{"compound": "monoclinic Ga5AlP6", "space_group": "Cm", "system": "+4.5% biaxial strain in (001), no Poisson relaxation", "method": "DFT-PBEsol", "hole mass (harmonic mean over directions) [m_e]": 0.236, "energy relative to the unstrained cell [meV/atom]": 45.38, "mean in-plane stress, positive in tension [GPa]": 7.417}
{"compound": "tetragonal CsMn2P2", "space_group": "I4/mmm", "system": "-2.25% (110) biaxial strain", "method": "DFT-PBEsol", "net magnetic moment [μB per atom]": 0.72}
{"compound": "trigonal Cu2InGaO4", "space_group": "P-3m1", "method": "revPBE", "mean electron effective mass [electron masses]": 0.45}
{"compound": "tetragonal Ba2SrPbO", "space_group": "P4/mmm", "system": "+2.4% (001) biaxial strain", "method": "DFT-PBE", "lattice constant a [Å]": 5.638, "lattice constant c [Å]": 5.177, "density [g/cm³]": 5.909, "mean distance to the nearest neighbour [Å]": 2.928, "shortest distance from Pb to its first shell of neighbours [Å]": 3.827, "longest distance from Pb to its first shell of neighbours [Å]": 3.986}
{"compound": "tetragonal ditantalum silicide", "space_group": "I4/mcm", "system": "+1.5% (001) biaxial strain", "method": "DFT-r2SCAN", "density of states within about 0.2 eV of the Fermi level [states/eV per atom]": 0.539}
{"compound": "orthorhombic PbRu3O8", "space_group": "Cmmm", "system": "-0.5% (001) biaxial strain", "method": "DFT-PBE", "volume [Å³ per atom]": 11.6}
{"compound": "rhombohedral Sb", "space_group": "R-3m", "method": "MACE-MPA-0 (machine-learned potential)", "shear modulus (Hill average) [GPa]": 15.35, "Young's modulus (Hill average) [GPa]": 40.44, "elastic constant C11 [GPa]": 71.28, "elastic constant C12 [GPa]": 25.14, "elastic constant C13 [GPa]": 27.31, "elastic constant C33 [GPa]": 41.29, "measured": "shear modulus 20 GPa (trigonal), Young's modulus 77.9 GPa (as-cast), C11 101.3 GPa (single crystal, 295 K), C12 34.5 GPa (single crystal, 295 K), C13 26.1 GPa (trigonal, single crystal, 298 K, adiabatic), C33 42.7 GPa (trigonal, single crystal, 298 K, adiabatic)"}
{"compound": "hexagonal ordered CuSe0.5Te0.5", "space_group": "P-6m2", "system": "uniaxial [0001] strain of +0.8%", "method": "DFT (LDA)", "remark": "without LO-TO splitting", "highest zone-center phonon frequency [cm⁻¹]": 196}
{"compound": "orthorhombic ordered Ta1.5Nb1.5Ga2", "space_group": "Amm2", "method": "DFT-r2SCAN", "density of states within about 0.2 eV of the Fermi level [states/eV per atom]": 0.345}
{"compound": "cubic TiGe", "space_group": "F-43m", "method": "GW (G0W0 from PBE)", "remark": "doubtful: the step to a band edge, which was taken from another method's bands, may not hold here", "calculated band gap [eV]": 0.52}
{"compound": "rhombohedral LiNbS3", "space_group": "R-3", "system": "uniaxial [1-100] strain of -0.75%", "method": "PET-OMat-S (machine-learned potential)", "volume [Å³ per atom]": 20.0}
{"compound": "VSeTe", "system": "sheet, on the lattice of MoSeTe", "method": "HSEsol", "calculated band gap [eV]": 0.51}
{"compound": "monoclinic TaWNbAsP2", "space_group": "Cm", "method": "MACE-MPA-0 (machine-learned potential)", "volume [Å³ per atom]": 15.6}
{"compound": "orthorhombic Li2NiP2O7", "space_group": "Imma", "method": "vdW-DF-cx+U", "calculated smallest direct gap [eV]": 2.623}
{"compound": "B2 nickel monoaluminide", "space_group": "Pm-3m", "system": "pressure: 12 GPa", "method": "DFT-r2SCAN", "density of states within about 0.2 eV of the Fermi level [states/eV per atom]": 0.374, "mean Fermi velocity [10⁵ m/s]": 7.876, "melting point [K]": 2508, "measured": "NiAl (Pm-3m) at ambient pressure: melting point 1912 K"}
{"compound": "triclinic Sc2AlIn3N6", "space_group": "P1", "system": "+1.5% (010) biaxial strain", "method": "DFT-PBE", "longest distance from In to its first shell of neighbours [Å]": 2.236, "strain normal to the (010) plane [%]": -1.391}
{"compound": "orthorhombic Y2ScAsN4", "space_group": "Pmm2", "system": "pressure: 4 GPa", "method": "DFT-PBE", "longest distance from N to its first shell of neighbours [Å]": 2.362, "change in volume [%]": -2.886}
{"compound": "hexagonal platinum silicide", "space_group": "P6_3/mmc", "method": "DFT-PBEsol", "formation energy [eV per atom]": -0.63, "measured": "PtSi (Pnma): formation enthalpy -120 kJ/mol (298.15 K)"}
{"compound": "cubic Ga4PN3", "space_group": "P-43m", "system": "pressure: 15 GPa", "method": "r²SCANh", "calculated smallest direct gap [eV]": 0.731}
{"compound": "monoclinic Sr2HfZrN4", "space_group": "C2/m", "system": "uniaxial [100] strain of +1.5%", "method": "vdW-DF-C09", "energy relative to the unstrained cell [meV/atom]": 3.210, "uniaxial stress, positive in tension [GPa]": 4.832}
{"compound": "monoclinic PtNi3Ti2Si2", "space_group": "Pm", "method": "rSCAN", "calculated band gap [eV]": 0.00}
{"compound": "cubic zirconium nickel tin", "space_group": "F-43m", "system": "constrained to the ZrPtSn lattice", "method": "MACE-MPA-0+D3(BJ) (machine-learned potential)", "longitudinal speed of sound in a polycrystal [km/s]": 4.540, "transverse speed of sound in a polycrystal [km/s]": 2.808, "elastic Debye temperature [K]": 332.5, "measured": "unstrained ZrNiSn (F-43m): Debye temperature 398 K (from elastic constants, speeds of sound)"}
{"compound": "tetragonal Ag2ZnGeS4", "space_group": "I-4", "system": "+1.5% biaxial strain in (001), no Poisson relaxation", "method": "DFT (LDA)", "energy relative to the unstrained cell [meV/atom]": 4.211, "mean in-plane stress, positive in tension [GPa]": 2.446}
{"compound": "CdGeNBi", "space_group": "P3m1", "method": "DFT (LDA)", "remark": "doubtful: it includes the strain energy of another functional's geometry", "formation energy [eV per atom]": 0.34}